Computed values

In the lab, In0.5Al0.5N (alloy, wurtzite, P63mc) shows an optical gap of 2.56 eV (film, sputtered on sapphire, degenerate n-type 10^20-10^21 cm-3, Burstein-Moss shifted).
Task: estimate the GW (G0W0@PBEsol) result for ordered In0.5Al0.5N (R3m) (external pressure of 6 GPa).
Answer: computed E_gap 1.94 eV

Task: estimate the HSE06@PBE result for Al2PAs (Cm) (on the lattice of Ga2PAs).
Answer: computed E_gap 2.10 eV

Task: estimate the SCAN result for NiPtCo2 (C2/m) (+2.4% equibiaxial strain in (001)).
Answer: computed E_gap 0.00 eV

Task: estimate the PBE result for PdFe3 (Pm-3m) (remark: not the ground state).
Answer: computed E_gap 0.00 eV

In the lab, unstrained TiN (rock-salt (B1), Fm-3m) shows a band gap of 0 eV (a metal, no gap).
Task: estimate the rSCAN result for osbornite (titanium nitride) (using the GaN cell parameters).
Answer: computed E_gap 0.00 eV

Q: What does PBEsol give for ordered W0.375Mo0.625N (P-6m2) (+0.75% strain applied along the [0001] axis)?
A: The computed E_gap is 0.00 eV.

Task: estimate the r2SCAN result for In4TeSe2S (Fmm2) (-2% equibiaxial strain in (001)) (remark: doubtful: the gap is so narrow that the bands may be crossed or inverted).
Answer: computed E_gap 0.06 eV

Experiment gives WSSe (P3m1) an optical gap of 1.89 eV (film, 1 layer, 4 K, reflectance contrast and photoluminescence).
Task: estimate the PBE+rVV10L result for WSSe (P-6m2) (using the ReSSe cell parameters).
Answer: computed E_gap 0.81 eV

Q: What does HSE06@PBE give for a two-dimensional crystal of ZrPtSSe3 (+0.75% in-plane biaxial strain)?
A: The computed E_gap is 1.28 eV.

Q: What does PBEsol give for ordered Sn0.25Si0.75O2 (P3m1)?
A: The computed E_gap is 3.21 eV.

Q: What does HSE06 give for HfRb2ClI5 (I4mm) (external pressure of 2 GPa)?
A: The computed E_gap is 2.70 eV.

Q: What does HSE06 give for Hf3ZrS6Se2 (Pm) (+4.5% biaxial strain in the (001) plane)?
A: The computed E_gap is 1.49 eV.

Q: What does PBE give for CoAuCu (P3m1)?
A: The computed E_gap is 0.00 eV.

Task: estimate the GW (G0W0@PBEsol) result for Ba2SnTiO6 (Fm-3m).
Answer: computed E_gap 4.32 eV

Q: What does PW91 give for VTiSi2 (Immm) (+2% strain applied along the [001] axis)?
A: The computed E_gap is 0.00 eV.

Q: What does HSE06@PBE give for AgSbSeTe (P3m1) (+2% biaxial strain in the (0001) plane) (remark: doubtful: the step to a band edge, which was taken from another method's bands, may not hold here)?
A: The computed E_gap is 0.49 eV.

Q: What does GW (G0W0@PBEsol) give for AlB3N4 (P-43m) (+1.5% strain applied along the [111] axis)?
A: The computed E_gap is 5.05 eV.

In experiments on unstrained BAs (zincblende, F-43m), the band gap is 1.82 eV.
Task: estimate the GW (G0W0@PBE) result for cubic boron arsenide (F-43m) (+1.12% shear, axes [001] and [110]).
Answer: computed E_gap 1.72 eV

Task: estimate the PBEsol+D3(BJ) result for ordered Cs0.5Na1.5S (C2/m) (using the CsAg3S2 cell parameters).
Answer: computed E_gap 2.15 eV

Task: estimate the PBE result for FeMoPPb (Pm).
Answer: computed E_gap 0.00 eV

Task: estimate the PBE result for ZrHfSi8C10 (Cm).
Answer: computed E_gap 0.77 eV

Experiment gives unstrained AgCuS (room-temperature orthorhombic (beta), Cmc21) a band gap of 0.9 eV (optical diffuse reflectance).
Task: estimate the MS2 result for AgCuS (Cmcm) (+1.2% uniaxial strain along [100]).
Answer: computed E_gap 0.48 eV

Task: estimate the LDA (VWN) result for GaAl3P2As2 (Pm).
Answer: computed E_gap 1.15 eV

Task: estimate the LDA result for MnLaSi (P4/nmm) (ferromagnetic (100) planes stacked antiferromagnetically).
Answer: computed E_gap 0.00 eV

Task: estimate the r2SCAN result for a two-dimensional crystal of ordered Zn0.75Cd0.25Br2.
Answer: computed E_gap 4.07 eV

Task: estimate the RPBE result for AlLiNa2F6 (Fm-3m).
Answer: computed E_gap 7.13 eV

In the lab, unstrained Ag2Se (P212121) shows a band gap of 0.2 eV (polycrystal).
Q: What does PBE+D3(BJ) give for silver selenide (Fm-3m) (+1.2% equibiaxial strain in (001))?
A: The computed E_gap is 0.00 eV.

Task: estimate the WC result for VLaLiAs2 (Pmmm) (spin-paired calculation).
Answer: computed E_gap 0.00 eV

Measurements on CdZn4S5 (alloy, F-43m) find a band gap of 3.25 eV (film, 190 nm, optical absorption).
Task: estimate the HSE06+D3(BJ) result for CdZn4S5 (R3m) (+2.25% uniaxial strain along [0001]).
Answer: computed E_gap 2.67 eV

Q: What does HSE06@PBE give for ZnMg2O3 (P-6m2) (+0.5% equibiaxial strain in (0001))?
A: The computed E_gap is 3.66 eV.

Q: What does GW (G0W0@PBE) give for ordered Sc0.5Al0.5N (P3m1) (+1.2% strain applied along the [11-20] axis)?
A: The computed E_gap is 4.07 eV.

Task: estimate the PBEsol result for ordered Ta0.25Nb0.75P (Pmm2) (+2.4% equibiaxial strain in (010)).
Answer: computed E_gap 0.00 eV